Simulation summary

| Crystal | Space group | System | Functional | Remark | Calculated band gap Eg [eV] | measured |
|---|---|---|---|---|---|---|
| InGaN2 | - | (010) film, about 12 Å thick (on the ordered crystal's own axes), with Y for the outermost In | rSCAN | - | 0.93 | - |
| Al2O3(0001) surface | P3121, No. 152 | 8.3 Å thick layer | PBEsol | - | 3.51 | bulk Al2O3 (hR10, R-3c): band gap = 8.7 eV (ceramic, >99% purity) |
| HfZr2Se6 | P-31m, No. 162 | atomically thin sheet, number of layers: 1 | PBE0@PBE | - | 1.90 | - |
| ScInO3(0001) surface | R-3, No. 148 | 14.2 Å thick layer | r2SCAN | - | 3.49 | - |
| trigonal Te(0001) surface | P3121, No. 152 | 7.9 Å thick layer | HSE06 | - | 0.00 | bulk Te (trigonal, P3121): band gap = 0.32 eV (quoted from earlier literature) |
| SrCdSbF(100) surface | P4/nmm, No. 129 | 6.6 Å thick layer | HSE06@PBE | - | 0.61 | - |
| CaMgSiCO6 | R3, No. 146 | - | HSE06 | - | 6.05 | - |
| In2SbBi | R3m | (11-20) surface, 9.5 Å film | PBE+rVV10L | - | 0.38 | - |
| layered hexagonal AlN(10-10) surface | P63/mmc, No. 194 | 11.5 Å thick layer | HSE06@PBE | - | 2.88 | bulk AlN (2H, P63mc): band gap = 6.2 eV (300 K) |
| orthorhombic MgSiN2 | Pna21, No. 33 | - | PBE0@PBE | - | 6.19 | band gap = 5.6 eV (wurtzite-type superstructure, orthorhombic, powder, X-ray absorption and emission spectroscopy) |
| ordered Si0.5Ge0.5(001) surface | Pmma, No. 51 | H-passivated thin film, t = 22.0 Å | HSE06@PBE | - | 1.23 | Si0.5Ge0.5 (alloy, amorphous): optical gap = 1.43 eV (film, hydrogenated a-Si,Ge:H, about 50 at.% Ge, magnetron sputtered, Tauc plot) |
| Cu | - | (110) surface slab, ~10 Å thick, outermost Cu replaced by Ni | LDA | - | 0.00 | - |
| AgBiAsI | R3m | (11-20) surface, 8.3 Å film | PBE | doubtful: the cells may differ in a second way, such as a distortion that only some of them made, so their differences needn't come from the stated change | 0.56 | - |
| NiAs | - | (11-20) film, about 7 Å thick | PW91 | - | 0.00 | - |
| hcp Cd(0001) surface | P63/mmc, No. 194 | 5.6 Å thick layer | PBEsol | - | 0.00 | bulk Cd (P63/mmc): band gap = 0 eV (a metal, no gap) |
| 2H-GaP(11-20) surface | - | 7.7 Å thick layer | LDA | - | 1.70 | GaP (P63mc): band gap = 2.19 eV (nanostructure, film, 10 K, photoluminescence excitation) |
| ferroelectric orthorhombic ZrO2(100) surface | - | 10.5 Å thick layer | r²SCAN0 | - | 6.14 | ZrO2 (phase not stated): band gap = 5.8 eV (gate oxide) |
| CuNiZn2Al8 | P422, No. 89 | - | PBE | - | 0.00 | - |
| InGaAl2P4 | Pm, No. 6 | - | LDA | - | 1.37 | - |
| In4AlGaAs2Sb4 | Cm, No. 8 | - | PBEsol | - | 0.00 | - |
| SrNbO3 | R-3m | - | r2SCAN | - | 0.00 | - |
| CSi4(010) surface | C2/m, No. 12 | 3.5 Å thick layer | PBE | - | 0.00 | Si0.8C0.2 (alloy, amorphous): band gap = 2.0 eV (film, plasma-deposited from SiH4 and C2H4) |
| Zr4S4TeSe3 | - | sheet | PW91 | - | 0.33 | - |
| InGaAl2Sb4 | I-42m | - | GW (G0W0 from PBE) | - | 1.06 | - |